Calculated properties

| Formula | Space group | Case | Functional | Theoretical Eg [eV] | lab value |
|---|---|---|---|---|---|
| InGa3As2Sb2 | Amm2 | +1.5% biaxial strain in the (010) plane | DFT-PBE | 0.00 | - |
| tetragonal NaLaHf₂O₆ | P4/mmm | at 6 GPa | PBE0@PBE | 6.11 | - |
| InGaO3 | R3c | +0.8% biaxial strain in the (0001) plane | PBE0 | 3.99 | unstrained InGaO3 (β-Ga2O3 type, C2/m): band gap = 3.3 eV (approximate) |
| tetragonal Sr₂ZrTiO₆ | P4mm | - | GW (G0W0 from PBE) | 3.75 | - |
| ZnGeBr₆ | - | sheet | GLLB-SC | 2.79 | - |
| tetragonal ordered Hf₀.₅Ti₀.₅O₂ | I4₁/amd | on the lattice of HfSiO4 | PBE0 | 6.50 | Hf0.5Ti0.5O2 (orthorhombic, Pbcn): optical gap = 3.42 eV (film, as deposited, indirect allowed transition, XPS Hf:Ti 0.48:0.52, optical absorption) |
| hexagonal lead sulfide | P6₃mc | - | DFT-HSE06 | 2.05 | PbS (phase not stated): band gap = 0.41 eV (bulk value) |
| monoclinic PbGeO₂ | Cm | at 1 GPa | rev-vdW-DF2 | 1.42 | - |
| rhombohedral sodium bismuth sulfide | R3̄m | - | DFT-r2SCAN | 1.82 | NaBiS2 (alloy, Fm-3m): band gap = 1.4 eV (nanostructure, optical absorption) |
| orthorhombic ordered WSe₁.₅Te₀.₅ | Imm2 | Imm2 order with 36% unlike pairs | optB88-vdW | 0.86 | - |
| tetragonal Cs₃NbO₈ | I4̄2m | on the lattice of Rb3NbO8 | HSE06@PBE | 5.20 | - |
| monoclinic WPt₃Si₄ | Pm | - | DFT-PBEsol | 0.00 | - |
| wurtzite CdTe | P63mc | - | WC | 0.65 | CdTe (P63mc): band gap = 1.47 eV (film, UV-Vis absorption) |
| cubic lithium orthoantimonate | P4̄3m | - | GW (G0W0 from PBE) | 6.38 | - |
| monoclinic HfTi₂SiO₈ | Pm | +3% uniaxial strain along [010] | GW (G0W0 from PBE) | 3.47 | - |
| monoclinic TaVO₅ | C2/m | on the lattice of TaNbO5 | DFT-PBE | 0.84 | - |
| rhombohedral GaAlO₃ | R3c | -1% uniaxial strain along [1-100] | DFT-HSE06 | 5.82 | GaAlO3 (alloy, R-3c): band gap = 6.45 eV (film, XPS energy-loss onset) |
| MgCd2HgTe4 | Amm2 | - | DFT-PBE | 0.34 | - |
| trigonal ordered GaSe₀.₅S₀.₅ | P3̄m1 | - | DFT-PBE | 1.21 | - |
| AgGaS2 | P-4m2 | - | WC | 0.57 | AgGaS2 (chalcopyrite, I-42d): band gap = 2.73 eV (300 K) |
| FeB2 | P6/mmm | - | WC | 0.00 | - |
| monoclinic AuIn₄ | C2/m | - | DFT-PBE | 0.00 | - |
| monoclinic ordered TiSi₀.₈₇₅Ge₀.₁₂₅ | P2/m | -1.2% uniaxial strain along [100] | AM05 | 0.00 | - |
| cubic ordered InSb₀.₂₅As₀.₇₅ | P4̄3m | - | HSEsol | 0.00 | - |
| WO3 | Cmcm | -3% uniaxial strain along [100] | DFT-PBEsol | 1.35 | unstrained WO3 (phase not stated): band gap = 2.7 eV (indirect, approximate) |
| GaBN2 | Pmm2 | at 1.5 GPa | PBE0@PBE | 4.52 | - |
| TaSiC2 | P3m1 | +1.5% biaxial strain in the (0001) plane, other dimensions held | DFT-PBE | 0.00 | - |
| trigonal ordered AgCl₀.₂₅I₀.₇₅ | P3m1 | +4.5% shear strain between [1-100] and [0001] | HSE06@PBE | 2.02 | - |
| orthorhombic GaY₂As₃ | Cmcm | at 6 GPa | r²SCAN+rVV10 | 0.00 | - |
| cubic RuNi₂ | Fm3̄m | - | DFT-PBE | 0.00 | - |
| tetragonal Na₃V₆N₁₁ | P4bm | +3.6% biaxial strain in the (100) plane, other dimensions held | r²SCAN0 | 2.31 | - |
| spinel nickel cobalt sulfide | - | -0.75% biaxial strain in the (001) plane | DFT-PBE | 0.00 | unstrained NiCo2S4 (spinel, Fd-3m): band gap = 0 eV (metallic, no gap) |